Within MACE-MPA-0 (machine-learned potential), Ta₂WN₃ [P3] is found to have an atomic volume of 11.0 Å³ per atom.
Within rVV10, WZrSe₄ [P3m1] is found to have an enthalpy of formation of -0.69 eV per atom.
Within PET-OMat-S (machine-learned potential), potassium chromite (KCrO₂) [C2/m] (under biaxial strain of -1% in the (100) plane) is found to have an E_strained − E_unstrained of 1.721 meV/atom and an average in-plane stress (tensile positive) of -2.199 GPa.
Within PET-OMAD-S (machine-learned potential), Li₂MgBi [P4/mmm] is found to have a lowest Γ-point phonon frequency excluding acoustic modes (imaginary reported as negative) of 115.5 cm-1.
HZO (HfZrO₄) [P4̄m2] (shear strain of +2.4% between the [001] and [110] directions) was studied in GGA-PBEsol, where its calculated minimum direct energy gap equals 4.327 eV.
pseudobrookite ferric titanate (under biaxial strain of +1.5% in the (100) plane) was studied in CHGNet 0.3.0 (machine-learned potential), where its atomic volume equals 12.0 Å³ per atom. As measured, unstrained Fe2TiO5 (Cmcm) has a volume of 11.32 Å³/atom (diffraction).
Within GGA-PBEsol, SrCaRu2O6 [Imm2] (+2% uniaxial strain along [100], other dimensions held) is found to have a magnetic moment per atom of 0.36 μ_B/atom.
Within GGA-PBEsol, Ga₂CS [P3m1] (under biaxial strain of +1.2% in the (101̄0) plane) (remark: doubtful) is found to have an avg. NN distance rNN of 2.093 Å, a minimum first-shell distance around Ga of 1.982 Å and a first-shell Ga bond distance (max.) of 2.061 Å.